Calculated properties

When a (11-20) slab of Al4PtCo2Ru (~8 Å thick ({110} of the parent cubic lattice), outermost Al replaced by Si) is calculated with HSE, the calculated E_g is 0.00 eV.
We ran r²SCAN on a (110)-oriented Zr3CAs surface (Cmcm, orthorhombic) (slab thickness = 13.3 Å) and found that its electron work function is 3.43 eV.
When Sb_Te (site 1 of 4) in MoTaSe2Te2 (P3m1, trigonal) (1/12 substitution) is calculated with r²SCAN+rVV10 (remark: doubtful: it includes the strain energy of another functional's geometry), the energy of substitution is 1.22 eV.
When RuSc2MgC (P4/mmm, tetragonal) is calculated with GAM, the D(E) averaged from about 0.4 eV below to about 0.4 eV above E_F is 0.430 states/eV per atom.
We ran GGA-PBEsol on Zr2Ti2Si3GeTe4 (Fmm2) and found that its polycrystalline P-wave velocity is 4.906 km s⁻¹, its transverse acoustic velocity v_T in polycrystalline form is 2.994 km s⁻¹ and its Debye temperature Θ_D from the average sound velocity is 364.3 K.
We ran GGA-PBEsol on neutral B_i in Ni14MnV (P4/mmm, tetragonal) (32-atom supercell, referenced to the pure elements) and found that its defect formation energy is -0.14 eV.
We ran HSE on Ga3Sc9O2 (P-3m1, trigonal) and found that its D(E) averaged from about 0.4 eV below to about 0.4 eV above E_F is 0.712 states/eV per atom.
We ran r²SCAN+D3(BJ)-ATM on neutral Va_Al (site 1 of 7) in Al7P4As3 (Cm, monoclinic) (42-atom simulation cell) and found that its total magnetic moment per cell is 3 μ_B and its highest spin moment of any atom is 0.387 μ_B.
We ran LDA on YbNi (Pnma, orthorhombic) (remark: doubtful: it includes the strain energy of another functional's geometry) and found that its enthalpy of formation is -0.35 eV/atom. In experiments on it, the formation enthalpy is -0.2902 eV/atom (direct reaction calorimetry).
We ran HSE on a (10-10) slab of CrLiRb2I6 (~14 Å thick, indexed on the ordered crystal's axes) and found that its electron affinity (EA) is 3.73 eV.
When W_Nb (6-fold site) in V2Nb2C3 (R3m, rhombohedral) (1/8 substitution) is calculated with GGA-PBEsol, the energy of substitution is 1.03 eV.
We ran HSE on Bi3Ag4Mg4Sb (I4mm, tetragonal) and found that its calculated E_g is 0.00 eV.